| Crystal | Space group | Case | Method | Remark | Result | expt. |
|---|---|---|---|---|---|---|
| Sc5Al3 | P4/mmm | neutral Sc-on-Al antisite (site 1 of 2), 32-atom cell | DFT-r2SCAN | - | N(E) within ~0.4 eV of E_F 0.897 states/eV per atom | - |
| c-Hf3N4 | - | - | vdW-DF-cx | - | calculated largest gap near E_F 1.017 eV; calculated HOMO-LUMO gap 1.017 eV | band gap = 2.05 eV (soft X-ray absorption and emission spectroscopy) |
| rock-salt CdS | - | ruthenium substituting for cadmium (RuCd), 1 in 27 | BLYP | doubtful: it includes the strain energy of another functional's geometry | ΔE_sub 1.1 eV | - |
| (110) tetragonal Ni4Cu surface | I4/m | 7.8 Å film | DFT-PBEsol | - | calculated band gap E_g 0.0 eV | - |